{"compound": "trigonal LaLiCdAs2 (lanthanum lithium cadmium arsenide)", "space_group": "P3m1", "system": "biaxially strained by -1.5% in the (0001) plane", "method": "HSE06", "volume per atom [Å³ per atom]": 23.5}
{"compound": "trigonal Lu2C (lutetium carbide)", "space_group": "P-3m1", "method": "HSE06", "volume per atom [Å³ per atom]": 21.4}
{"compound": "wurtzite HgS", "method": "TM", "volume per atom [Å³ per atom]": 26.0, "lab value": "HgS (F-43m): volume 25.05 Å³/atom (diffraction)"}
{"compound": "NaAgBaFeV2O8", "space_group": "P3m1", "method": "PBEsol", "volume per atom [Å³ per atom]": 12.6}
{"compound": "rhombohedral Y3Ni3Mg2N2 (yttrium nickel magnesium nitride)", "space_group": "R-3m", "method": "PET-OMat-S (machine-learned potential)", "volume per atom [Å³ per atom]": 16.9}
{"compound": "rhombohedral In2 S2 Te1", "space_group": "R3m", "method": "optPBE-vdW", "volume per atom [Å³ per atom]": 26.5}
{"compound": "La2Rh4FeBi3", "space_group": "P-4m2", "method": "r2SCAN", "remark": "not the ground state", "volume per atom [Å³ per atom]": 22.1}
{"compound": "C10H8BrN3O2", "space_group": "P21/m", "system": "+1% biaxial strain in the (001) plane", "method": "r²SCAN+D3(BJ)", "volume per atom [Å³ per atom]": 10.8, "lab value": "unstrained C10H8BrN3O2 (P21/m): volume 11.25 Å³/atom (295 K, diffraction)"}
{"compound": "hexagonal C40 TiSi2", "system": "4.5 GPa", "method": "r2SCAN", "volume per atom [Å³ per atom]": 13.6, "lab value": "TiSi2 (Fddd) at ambient pressure: volume 14.14 Å³/atom (diffraction)"}
{"compound": "rhombohedral ScFeCr2O6 (scandium iron chromium oxide)", "space_group": "R3", "method": "PBEsol", "remark": "not the ground state", "volume per atom [Å³ per atom]": 10.1}
{"compound": "tetragonal intermetallic TaW4Cr4", "space_group": "I4/mmm", "method": "MACE-MPA-0 (machine-learned potential)", "volume per atom [Å³ per atom]": 14.4}
{"compound": "CsCoS2", "space_group": "Immm", "system": "-0.75% biaxial strain in the (100) plane", "method": "PBEsol", "volume per atom [Å³ per atom]": 25.5}